DFT-PBEsol gives Cr6O (P-31m, #162) (remark: without LO-TO splitting) a top optical phonon of 584 cm⁻¹.
DFT-PBEsol predicts that O3ZnZr (Pnma, #62) (remark: without LO-TO splitting) has a top optical phonon of 717 cm⁻¹.
DFT (LDA) predicts that Sn3S2Se4 (P-3m1) (on the lattice of Zr3S2Se4) (remark: without LO-TO splitting) has a top optical phonon of 343 cm⁻¹.
DFT-HSE06 predicts that GeO7SiSnZr (P1, #1) (remark: without LO-TO splitting) has a top optical phonon of 964 cm⁻¹.
r2SCAN+D3(BJ) predicts that LiI (P-3m1) (remark: without LO-TO splitting) has a top optical phonon of 297 cm⁻¹. In experiments on LiI (Fm-3m), the highest zone-centre phonon is 144 cm⁻¹ (film, far-infrared transmission).
DFT-r2SCAN gives InGaPSb (R3m) (on the lattice of InAlPSb) (remark: without LO-TO splitting) a top optical phonon of 319 cm⁻¹.
DFT-r2SCAN predicts that Au3Ta (Pmmn, #59) (remark: without LO-TO splitting) has a top optical phonon of 168 cm⁻¹.
MACE-MPA-0 (machine-learned potential) predicts that Li2NbO6Ta (Imm2, #44) (remark: without LO-TO splitting) has a top optical phonon of 910 cm⁻¹.
DFT-PBEsol gives AgIr2Sn2 (P-3m1, #164) (remark: without LO-TO splitting) a top optical phonon of 189 cm⁻¹.
DFT-r2SCAN predicts that Al5AsN3P (Imm2, #44) (remark: without LO-TO splitting) has a top optical phonon of 669 cm⁻¹.
r2SCAN+rVV10 gives Hf2Sn2PtS10 (P-3m1) (remark: without LO-TO splitting) a top optical phonon of 370 cm⁻¹.
DFT-PBEsol gives 2H-BaNiO3 (under biaxial strain of +1.5% in the (10-10) plane) (remark: without LO-TO splitting) a top optical phonon of 626 cm⁻¹.
HSE12s predicts that dhcp Pd (remark: without LO-TO splitting) has a top optical phonon of 223 cm⁻¹.
PET-OMAD-S+D3(BJ) (machine-learned potential) predicts that AlGaSe2 (P-6m2, #187) (remark: without LO-TO splitting) has a top optical phonon of 456 cm⁻¹.
r2SCAN+D3(BJ) gives KHBr2 (R-3m) (on the lattice of KHCl2) (remark: without LO-TO splitting) a top optical phonon of 1129 cm⁻¹.
DFT-r2SCAN gives LaYFe2Ge2Si4 (Amm2) (remark: without LO-TO splitting) a top optical phonon of 415 cm⁻¹.
DFT-PBEsol predicts that ScInAl2N4 (P-4m2) (at 10 GPa) (remark: without LO-TO splitting) has a top optical phonon of 776 cm⁻¹.
PET-MAD-S 1.6 (machine-learned potential) gives Hg2Mg3Te5 (R3m, #160) (at p = 2 GPa) (remark: without LO-TO splitting) a top optical phonon of 298 cm⁻¹.
DFT-PBEsol gives Cd5STe4 (R3m, #160) (under uniaxial strain of -1.6% in the [1-100] direction) (remark: without LO-TO splitting) a top optical phonon of 266 cm⁻¹.
DFT-PBEsol predicts that Pb6S5 (C2/m, #12) (+2% biaxial (001) strain at constant perpendicular cell length) (remark: without LO-TO splitting) has a top optical phonon of 218 cm⁻¹.
DFT-PBEsol predicts that GeSc3Te2 (P-3m1, #164) (remark: without LO-TO splitting) has a top optical phonon of 240 cm⁻¹.
DFT-r2SCAN predicts that CuSSb (C2/m, #12) (at p = 3 GPa) (remark: without LO-TO splitting) has a top optical phonon of 256 cm⁻¹.
DFT-r2SCAN gives MgSe6Zn5 (P3m1, #156) (remark: without LO-TO splitting) a top optical phonon of 328 cm⁻¹.
r2SCAN+D3(BJ) predicts that S7SeW2Zr2 (P3m1, #156) (remark: without LO-TO splitting) has a top optical phonon of 416 cm⁻¹.
DFT-PBEsol gives GeMg2Te4 (I-42m, #121) (remark: without LO-TO splitting) a top optical phonon of 245 cm⁻¹.
DFT-PBEsol predicts that Ga2LaPdSi (Imm2, #44) (remark: without LO-TO splitting) has a top optical phonon of 336 cm⁻¹.
DFT-PBEsol gives MgCd2HgS4 (Pm) (+2.4% uniaxial strain along [001]) (remark: without LO-TO splitting) a top optical phonon of 328 cm⁻¹.
MACE-MPA-0 (machine-learned potential) predicts that AlLaZn3 (I4mm, #107) (remark: without LO-TO splitting) has a top optical phonon of 263 cm⁻¹.
PET-OMat-S (machine-learned potential) predicts that CeCoGe2Ir (I-4m2, #119) (remark: without LO-TO splitting) has a top optical phonon of 261 cm⁻¹.
rVV10 predicts that GePTe3 (R-3, #148) (under biaxial strain of -1.5% in the (0001) plane) (remark: without LO-TO splitting) has a top optical phonon of 268 cm⁻¹.
PET-MAD-S 1.6 (machine-learned potential) predicts that TlSnGaF6 (P3) (remark: without LO-TO splitting) has a top optical phonon of 542 cm⁻¹.
SOGGA gives O2Po (Fm-3m, #225) (under biaxial strain of +2% in the (001) plane) (remark: without LO-TO splitting) a top optical phonon of 460 cm⁻¹.